DFT results

(0001) rhombohedral Fe₂S₃ surface (R3̄c), 6.9 Å thin film by r2SCAN+rVV10 (remark: doubtful) => N(E) within ~0.2 eV of EF 1.056 states/eV per atom
(010) orthorhombic TiNbGe₂ surface (Cmmm), 9.4 Å thin film by GGA-PBE => N(E) within ~0.2 eV of EF 0.684 states/eV per atom
monoclinic CoNiO₄ (P2/m), sheet, thickness of 2 layers by PBE+D3(BJ) => N(E) within ~0.2 eV of EF 0.447 states/eV per atom, spin polarization near EF -87.03 %, maximum site-projected spin moment 0.720 Bohr magnetons
Pt2Mo-type MoNi2 (Immm) by GGA-PBE => N(E) within ~0.2 eV of EF 0.708 states/eV per atom, mean Fermi velocity ⟨vF⟩ 3.883 10⁵ m/s
(112̄0) trigonal HfWVC₃ surface (P3m1), 4.7 Å thin film by GGA-PBE => N(E) within ~0.2 eV of EF 0.552 states/eV per atom
(001) orthorhombic IrGe surface (Pnma), 9.4 Å thin film by r²SCAN (remark: doubtful: the average over energy may be far from the value at the Fermi level itself, and can even change the other way) => N(E) within ~0.2 eV of EF 0.398 states/eV per atom
α-Hf by WC => N(E) within ~0.2 eV of EF 0.805 states/eV per atom, mean Fermi velocity ⟨vF⟩ 3.953 10⁵ m/s
(010) monoclinic ordered Ga₀.₅Al₀.₅Sb surface (Cm), 8.4 Å thin film by GGA-PBE (remark: doubtful) => N(E) within ~0.2 eV of EF 0.406 states/eV per atom
(110) orthorhombic TiNbGa₂ surface (Pmmm), 11.4 Å thin film by PW91 => N(E) within ~0.2 eV of EF 0.881 states/eV per atom
zinc-blende GaBi (F-43m), (110) surface, 6.7 Å film by r²SCAN => N(E) within ~0.2 eV of EF 0.083 states/eV per atom
tetragonal AgCuAl₂ (P4mm) by r²SCAN => N(E) within ~0.2 eV of EF 0.343 states/eV per atom, mean Fermi velocity ⟨vF⟩ 8.804 10⁵ m/s
Janus PtSSe (P3m1), sheet, thickness of 4 layers by GGA-PBEsol (remark: doubtful) => N(E) within ~0.2 eV of EF 0.161 states/eV per atom
L12 Fe3Pt (Pm-3m) by GGA-PBEsol => N(E) within ~0.2 eV of EF 1.155 states/eV per atom, spin polarization near EF -35.31 %, maximum site-projected spin moment 2.520 Bohr magnetons; vs measured: ordered moment = 2.7 μB (for Fe)
(001) monoclinic Cu₃Al₂ surface (C2/m), 10.3 Å thin film by r²SCAN => N(E) within ~0.2 eV of EF 0.299 states/eV per atom
orthorhombic NiSb₂ (Pnnm) by LDA => N(E) within ~0.2 eV of EF 0.436 states/eV per atom
(010) orthorhombic TiVO₄ surface (Cmmm), 9.9 Å thin film by vdW-DF2 => N(E) within ~0.2 eV of EF 0.339 states/eV per atom, spin polarization near EF 99.99 %, maximum site-projected spin moment 1.374 Bohr magnetons
MgO, (110) film, thickness of about 7 Å, with substitution of the outermost Mg by Ni by GGA-PBEsol => N(E) within ~0.2 eV of EF 0.464 states/eV per atom, spin polarization near EF -96.10 %, maximum site-projected spin moment 1.482 Bohr magnetons
TiMoC (I-4m2) by r²SCAN => N(E) within ~0.2 eV of EF 0.528 states/eV per atom
hexagonal TiCoSi (P6̄2m) by GGA-PBE => N(E) within ~0.2 eV of EF 0.750 states/eV per atom
B11 TiAg by GGA-PBEsol => N(E) within ~0.2 eV of EF 0.464 states/eV per atom, mean Fermi velocity ⟨vF⟩ 3.942 10⁵ m/s
(111) fcc Au surface, 14.1 Å thin film by GGA-PBEsol => N(E) within ~0.2 eV of EF 0.294 states/eV per atom
(010) orthorhombic IrCo₅ surface (Cmmm), 21.0 Å thin film by GGA-PBEsol => N(E) within ~0.2 eV of EF 1.481 states/eV per atom, spin polarization near EF -31.79 %, maximum site-projected spin moment 1.762 Bohr magnetons
monoclinic YCBr (C2/m), sheet, 1 ML by PBE+D3(BJ) => N(E) within ~0.2 eV of EF 0.269 states/eV per atom
NiCu (P-6m2), (11-20) surface, 6.2 Å film by LDA => N(E) within ~0.2 eV of EF 1.238 states/eV per atom
NiCuZn2 (Pmmm), (110) surface, 8.3 Å film by r²SCAN (remark: doubtful) => N(E) within ~0.2 eV of EF 0.390 states/eV per atom
monoclinic SnMoS₄ (Cm), sheet, thickness of 2 layers by r²SCAN => N(E) within ~0.2 eV of EF 0.304 states/eV per atom
cubic Cr₂CoAl (F4̄3m) by GGA-PBEsol (remark: doubtful) => N(E) within ~0.2 eV of EF 0.899 states/eV per atom, mean Fermi velocity ⟨vF⟩ 1.605 10⁵ m/s
(0001) hexagonal Mn₃Sn surface (P6₃/mmc), 8.6 Å thin film by GGA-PBE => N(E) within ~0.2 eV of EF 1.071 states/eV per atom, spin polarization near EF -10.70 %, maximum site-projected spin moment 2.955 Bohr magnetons
Fe3Co2Al (P4/mmm), (110) surface, 3.9 Å film by r²SCAN => N(E) within ~0.2 eV of EF 0.601 states/eV per atom, spin polarization near EF -52.47 %, maximum site-projected spin moment 2.999 Bohr magnetons
trigonal NbAlN₂ (P3̄m1) by GGA-PBEsol => N(E) within ~0.2 eV of EF 0.278 states/eV per atom
(112̄0) δ-WN surface (P6̄m2), 11.5 Å thin film by GGA-PBE => N(E) within ~0.2 eV of EF 0.510 states/eV per atom
3R-NbS₂, sheet, thickness of 3 layers by r²SCAN => N(E) within ~0.2 eV of EF 0.827 states/eV per atom